Computed values

| compound | symmetry | case | functional | remark | result | measured |
|---|---|---|---|---|---|---|
| In4Au4BiSb3 | P-43m | - | revTPSS | doubtful: it includes the strain energy of another functional's geometry | ΔE<sub>f</sub> 0.0 eV/atom | - |
| Sc4Sb2AsTe | Cmmm | - | DFT-HSE06 | - | theoretical band gap E<sub>g</sub> 0.0 eV | - |
| MgSc<sub>2</sub>HfN<sub>4</sub> | #10 | - | PET-OMAD-S (machine-learned potential) | without LO-TO splitting | highest optical phonon frequency at Γ 684 cm⁻¹ | - |
| TaSe<sub>2</sub> | #166 | (0001) in-plane biaxial strain of +2% | optB88-vdW | - | lowest zone-center optical phonon frequency (negative if imaginary) 135.2 cm⁻¹ | - |
| NiRh<sub>2</sub> | #139 | - | DFT-r2SCAN | - | phonon resistivity ρ<sub>ph</sub> perpendicular to c at room temperature 7.943 uOhm cm; e-ph resistivity at room temperature (I ∥ c) 7.736 uOhm cm; electron-phonon coupling strength λ 0.413; mean free path l<sub>e</sub> of conduction electrons at room temperature 5.341 nm | - |
| VCo<sub>2</sub>Zn | #123 | +3% shear, axes [110] and [001] | DFT-HSE06 | without LO-TO splitting | highest optical phonon frequency at Γ 283 cm⁻¹ | - |
| ordered Cd<sub>0.4</sub>Zn<sub>0.6</sub>S<sub>0.4</sub>Se<sub>0.6</sub> | #160 | (11-20) in-plane biaxial strain of -2% | Stillinger-Weber (force field) | - | lowest zone-center optical phonon frequency (negative if imaginary) 47.56 cm⁻¹ | - |
| CaO | #194 | (0001) in-plane biaxial strain of +1.5% | DFT-PBEsol | without LO-TO splitting | highest optical phonon frequency at Γ 511 cm⁻¹ | unstrained CaO (Fm-3m): highest zone-centre phonon 311 cm⁻¹ |
| Pd<sub>2</sub>Cd<sub>5</sub>Cu | #65 | - | vdW-DF3-opt1 | - | DOS within ~0.2 eV of E<sub>F</sub> 0.314 states/eV per atom | - |
| HfSiO<sub>4</sub> | #186 | - | GAM | - | mean atomic volume 23 A^3/atom | HfSiO4 (I41/amd): volume 10.73 Å³/atom (diffraction) |
| CsRb<sub>3</sub>TeHI | #44 | - | DFT-HSE06 | - | mass density 3.498 g/cc; average nearest-neighbor distance 3.213 angstrom; a-axis length 5.565 angstrom; unit cell dimension b 5.627 angstrom; unit cell dimension c 19.55 angstrom; avg. NN distance (Cs) 2.906 angstrom | - |
| TiMoS2Te2 | P3m1 | +3% shear strain between [11-20] and [0001] | r2SCAN+rVV10 | - | DOS within ~0.2 eV of E<sub>F</sub> 0.250 states/eV per atom | - |
| Au2Al2Se3S | Pm | - | HSE06+D3 | - | theoretical band gap E<sub>g</sub> 2.4 eV | - |
| SrCuBiSe3 | P21/m | - | DFT-HSE06 | - | theoretical band gap E<sub>g</sub> 1.5 eV | - |
| YInGe2O7 | C2 | - | r2SCAN+D3(BJ) | - | electron effective mass 0.36 m_0 | - |
| Ta<sub>2</sub>HfC<sub>2</sub>Si | #107 | - | DFT-HSE06 | without LO-TO splitting | highest optical phonon frequency at Γ 645 cm⁻¹ | - |